{"formula": "Pd3Te", "sg": "Fm-3m, #225", "xc": "DFT (LDA)", "E_f [eV per atom]": -0.23}
{"formula": "antiperovskite Ca3OSn", "sg": "Pm-3m, #221", "case": "under +3.6% shear between [001] and [110]", "xc": "WC", "computed band-gap energy [eV]": 0.00}
{"formula": "CFeSnTi2", "sg": "P4/mmm, #123", "xc": "DFT-PBE", "remark": "not the ground state", "DOS within ~0.2 eV of EF [states/eV per atom]": 1.005, "spin polarization near the Fermi level [%]": -1.47, "highest spin moment of any atom [Bohr magnetons]": 1.934}
{"formula": "B11 AgTi", "xc": "DFT-r2SCAN", "DOS within ~0.2 eV of EF [states/eV per atom]": 0.404, "average electron speed at the Fermi level [10⁵ m/s]": 4.530}
{"formula": "O6Pb2TiZr", "sg": "P4/mmm, #123", "xc": "DFT-r2SCAN", "volume per atom [Å³ per atom]": 13.3}
{"formula": "Cu3NaRu2S6", "sg": "C2/m, #12", "xc": "AM05", "DOS within ~0.4 eV of EF [states/eV per atom]": 0.526}
{"formula": "ordered Zr0.5Ti0.5N", "sg": "P4/mmm, #123", "xc": "DFT-PBE", "ρ_calc [g/cm3]": 6.301, "average nearest-neighbor distance [angstrom]": 2.217, "a-axis lattice constant [angstrom]": 3.151, "lattice constant c [angstrom]": 4.435, "shortest Ti nearest-neighbor distance [angstrom]": 2.217}
{"formula": "HfO3Pb", "sg": "Amm2, #38", "case": "constrained to the PbTiO3 lattice", "xc": "TPSS", "computed band-gap energy [eV]": 2.59, "expt.": "unstrained HfO3Pb (perovskite, Pbam): band gap 3.4 eV (optical measurement)"}
{"formula": "InGaPAs", "sg": "R3m", "case": "+1.5% biaxial strain in the (0001) plane, other dimensions held", "xc": "MACE-MPA-0 (machine-learned potential)", "remark": "without LO-TO splitting", "maximum zone-center phonon frequency (no LO-TO splitting) [cm-1]": 317}
{"formula": "Ge4SSe2Te", "sg": "Pm, #6", "xc": "MS2", "directional harmonic mean hole mass ⟨1/mh*⟩⁻¹ [m0]": 1.048}
{"formula": "MoTaW", "sg": "Fmm2, #42", "case": "+1.6% equibiaxial strain in (001), other strain components zero", "xc": "PET-OMat-S (machine-learned potential)", "energy relative to the unstrained structure [meV per atom]": 13.68, "⟨σ∥⟩ (tension positive) [GPa]": 7.926}
{"formula": "Co2O6SrZr", "sg": "P4/mmm, #123", "xc": "SevenNet-0 (machine-learned potential)", "K0 [GPa]": 148}
{"formula": "Sc4TiN4P", "sg": "Cm", "xc": "MACE-MPA-0 (machine-learned potential)", "VRH shear modulus G [GPa]": 104.7, "E_Hill [GPa]": 248.6}
{"formula": "Ag7LiO4", "sg": "R-3m, #166", "xc": "MACE-MPA-0 (machine-learned potential)", "E_f [eV per atom]": -0.38}
{"formula": "CdS2Sn", "sg": "P4mm, #99", "xc": "r2SCAN+rVV10", "E_f [eV per atom]": -0.41}
{"formula": "Fe4N", "sg": "P-43m, #215", "xc": "DFT-PBE", "magnetization M [Bohr magnetons per atom]": 1.74, "expt.": "Fe4N (γ′, antiperovskite, Pm-3m): saturation moment per atom 1.77 μB (0 K)"}
{"formula": "ZrSiC2", "sg": "R3m", "case": "-0.8% uniaxial strain along [0001]", "xc": "DFT-PBEsol", "CBM effective mass [m0]": 0.49}
{"formula": "rutile VO2", "sg": "P42/mnm", "case": "+1.6% biaxial strain in the (100) plane", "xc": "DFT-PBE", "volume per atom [Å³ per atom]": 10.1, "expt.": "unstrained VO2 (P42/mnm): volume 9.77 Å³/atom (diffraction)"}
{"formula": "HfLi2PbSe4", "sg": "Pmm2, #25", "xc": "revPBE", "directional harmonic mean hole mass ⟨1/mh*⟩⁻¹ [m0]": 0.540}
{"formula": "AgIn2Ni", "sg": "P2/m, #10", "xc": "DFT-PBEsol", "computed band-gap energy [eV]": 0.00}
{"formula": "CuO", "sg": "P42/mmc", "case": "+2% uniaxial strain along [100]", "xc": "AM05", "computed band-gap energy [eV]": 0.00}
{"formula": "ordered K0.5Na0.5I", "sg": "R-3m, #166", "xc": "RPBE", "E_f [eV per atom]": -1.41}
{"formula": "GaSe", "case": "ultrathin sheet", "xc": "HSE03", "computed band-gap energy [eV]": 2.52}
{"formula": "CoPt", "sg": "Pmma, #51", "xc": "MACE-MPA-0 (machine-learned potential)", "frequency of the lowest Γ-point optical mode (negative values denote imaginary frequencies) [cm-1]": 75.74}
{"formula": "Au4ZrS4", "sg": "I-42m", "xc": "MACE-MPA-0 (machine-learned potential)", "volume per atom [Å³ per atom]": 23.1}
{"formula": "Al3PAs2", "sg": "Cc", "xc": "PET-OMat-S (machine-learned potential)", "K0 [GPa]": 72}
{"formula": "GeHfO8Sn2", "sg": "Pmmm, #47", "case": "biaxially strained by -0.8% in the (100) plane", "xc": "MACE-MPA-0 (machine-learned potential)", "volume per atom [Å³ per atom]": 11.8}
{"formula": "Pb2SSe", "sg": "P3m1", "xc": "DFT-PBEsol", "volume per atom [Å³ per atom]": 33.3}
{"formula": "BiO2", "sg": "Fm-3m, #225", "xc": "DFT-PBEsol", "E_f [eV per atom]": -0.92}
{"formula": "Mo2Pt6W", "sg": "C2/m, #12", "case": "ε_[001] = -2.4%, uniaxial", "xc": "DFT (LDA)", "DOS within ~0.2 eV of EF [states/eV per atom]": 0.559}
{"formula": "Bi2In3K3", "sg": "P-6m2, #187", "xc": "r2SCAN+D3(BJ)", "remark": "doubtful: the k-mesh, or the interpolation on it, may be too coarse", "volume per atom [Å³ per atom]": 36.9}
{"formula": "B1 HRb", "xc": "PET-OMat-S (machine-learned potential)", "volume per atom [Å³ per atom]": 27.7, "expt.": "volume 27.50 Å³/atom (diffraction)"}